DFT results

With PBEsol, we obtain for L12 FePt3 (Pm-3m) (-1.6% biaxial strain in the (001) plane) (remark: not the ground state) a net spin moment of 1.06 μB per atom. As measured, unstrained Fe0.25Pt0.75 (alloy, Fm-3m) has a saturation moment per atom of 0.94 μB (4.2 K, magnetization).
Calculations on NiCN2 (nickel carbodiimide) (R-3m, rhombohedral) (biaxial ε∥ = -1.5%, (0001) plane) with r2SCAN+rVV10 yield an average volume per atom of 9.5 Å³ per atom. As measured, unstrained NiCN2 (P63/mmc) has a volume of 9.98 Å³/atom (293 K, diffraction).
With PET-OMat-S (machine-learned potential), we obtain for In2GaPSb2 (P-4m2, tetragonal) (fixed In2GaAsSb2 cell) (remark: without LO-TO splitting) an ω_max(Γ) of 269 1/cm.
Calculations on Fe4Ag5 (I4/mmm) with HSE06 (remark: doubtful: it relaxed to a cell whose proportions differ from the given one's by over 8%) yield a ΔHf of 0.18 eV per atom.
Calculations on MoSi (Pm-3m, cubic) with HSEsol yield a calculated band gap of 0.00 eV.
With PET-MAD-S 1.6 (machine-learned potential), we obtain for HfTiCN (Pmn21) a ΔHf of -1.14 eV per atom.
With GFN1-xTB (tight binding), we obtain for Cu2ZnI4 (P-42m, tetragonal) an average volume per atom of 32.8 Å³ per atom.
Calculations on Ca2Pd2In (Immm, orthorhombic) (fixed Ca2Pd2Ag cell) with r2SCAN yield a λep of 0.301 and an electron mean free path at 300 K of 10.26 nm.
Calculations on Ti3W (Amm2, orthorhombic) with r2SCAN yield an average volume per atom of 16.6 Å³ per atom.
Calculations on Hf2Rh2AsP (P-4m2, tetragonal) with r2SCAN (remark: doubtful) yield a relative permittivity εr (electronic contribution, averaged over directions) of 15.18 and a direction-averaged n(0) of 3.896.
With r2SCAN, we obtain for ZnAlB4 (Immm) an average volume per atom of 8.7 Å³ per atom.
With r2SCAN, we obtain for Ga3Al5As8 (R3m) (on the lattice of Ga3Al5P8) a calculated band gap of 1.52 eV.
Calculations on HgZnS2 (I-42d, tetragonal) with r2SCAN yield a ΔHf of -0.61 eV per atom.
Calculations on RbLiTa2O6 (Pmm2, orthorhombic) with PBEsol yield a density ρ of 7.161 g/cm^3, an average nearest-neighbor distance of 2.032 Å, an a of 3.990 Å, a unit-cell parameter b of 7.964 Å, a unit-cell edge length c of 4.016 Å and a Rb-site bond length averaged over the 12 nearest neighbours of 2.854 Å.
Calculations on In3Al2As4Sb (Imm2) with HSE06 yield a calculated direct gap Eg,dir of 0.893 eV and a harmonic mean of the directional hole effective masses of 0.144 m₀.
Calculations on Mg2LaNbO6 (R3, rhombohedral) with r2SCAN-L yield a calculated direct gap Eg,dir of 3.757 eV.
Calculations on Cu4Sn (I4/m) (+1.6% biaxial strain in the (001) plane) with AM05 (remark: doubtful) yield a strain energy Es of 1.703 meV atom⁻¹.
With r2SCAN+D3(BJ), we obtain for TiZr2S2Se4 (C2/m, monoclinic) a ΔHf of -1.57 eV per atom.
With PET-MAD-S 1.6 (machine-learned potential), we obtain for In3Ga2AlP6 (P3m1, trigonal) an average volume per atom of 23.0 Å³ per atom.
Calculations on Hf3ZrGe4 (Cm, monoclinic) with TM (remark: doubtful: it includes the strain energy of another functional's geometry) yield a mixing energy relative to ZrGe and HfGe in the Cmcm structure of 0.713 meV atom⁻¹.
Calculations on SiGe (P-3m1, trigonal) (+1.5% biaxial (0001) strain at constant perpendicular cell length) with PET-OMat-S (machine-learned potential) yield a strain energy Es of 5.652 meV atom⁻¹ and an average in-plane stress (tensile positive) of 2.656 GPa.
Calculations on Be4CdS5 (I-4m2, tetragonal) with HSE06 (remark: doubtful) yield an effective mass of electrons of 0.44 m₀.
Calculations on Mg3ZnO4 (P4/nmm, tetragonal) (biaxial ε∥ = -0.75%, (001) plane) with vdW-DF-cx yield a calculated direct gap Eg,dir of 3.398 eV.
Calculations on Cu2NiSiO4 (P2/m, monoclinic) with vdW-DF-cx yield a net spin moment of 0.25 μB per atom.